First-principles data

Calculations on the (110) PdLaGe2 surface in #63 with r2SCAN yield a work function of 3.09 eV.
Calculations on Pt3Sb in I4/mmm with r2SCAN yield a volume of 16.8 Å3/atom.
With r2SCAN+rVV10, we obtain for the (0001) surface of BiSCl in R-3m an E_vac − E_VBM of 6.94 eV.
With HSE (25% exact exchange, 33% in cubic BN) defect energies in mass action, we obtain for BAs, doped with 10^19.6 cm⁻³ Be, grown at 850 °C with anion share 0.5 and 10^−1 bar of hydrogen, annealed at 700 °C a log₁₀ of the hole density in cm⁻³ of 19.60, a log10 of the solubility limit in cm⁻³ of 18.89 and a supersaturation of the dopant of 0.327 eV.
Calculations on MgCaS2 in #166 with evGW0 from PBE yield a lowest direct quasiparticle bandgap at the evGW₀ level of 5.42 eV.
Calculations on ZnTe–CdTe alloy (35% CdTe) doped with As to 10^20.2 cm⁻³ and grown at 1000 °C at anion share 0.55 with VASP (PBEsol with hybrid band edges) yield a log₁₀ of the hole density in cm⁻³ of 19.64, an acceptor level above the valence band maximum of 0.0577 eV, a log10 of the compensating charge density in e/cm³ of 19.78 and a supersaturation of the dopant of 0.467 eV.
Calculations on Tl2LiCsO4 in #160 with r2SCAN yield a crystal density of 8.12 g/cm^3, a ΔE vs. competing phases of 54 meV/atom and an E_coh per atom of 3.34 eV/atom.
With VASP (PBE+U), we obtain for Pt(100)|MgO|NiO|MgO at +0.6% strain a work function of 3.56 eV, an energy of ordering of 70.3 meV and an interface separation work (W_sep) of 0.704 J/m2.
Calculations on PdAcP in #71 with r2SCAN yield a volume of 23.0 Å3/atom.
With r2SCAN, we obtain for calcium magnesium metasilicate in #1 a volume of 11.9 Å3/atom. As measured, CaMgSi2O6 (C2/c) has a volume of 10.98 Å³/atom (diffraction).
With r2SCAN, we obtain for Al2SrSi2 in #164 a magnetization M of 0.00 Bohr magnetons per atom.
Calculations on barium metatantalate in #123 with r2SCAN+rVV10 yield a magnetization M of 0.00 Bohr magnetons per atom.
With r2SCAN, we obtain for SnIBr in Pnma a magnetization M of 0.00 Bohr magnetons per atom.
Calculations on gallium-doped silicon with a dopant concentration of 10^20.3 cm⁻³, grown at 900 °C under a hydrogen partial pressure of 10^−2 bar and subsequently annealed at 675 °C with our DFT code (r2SCAN) (remark: in holes, at the solubility limit) yield a log10 doping limit (cm⁻³) of 20.09.
Calculations on TaMgN2 in #194 with r2SCAN yield an E_f of -1.30 eV/atom.
Calculations on 3C-SiC (20 µm thick, doping 7e15 cm⁻³) with PBEsol yield a formation energy relative to the binaries of 0.0 meV/atom.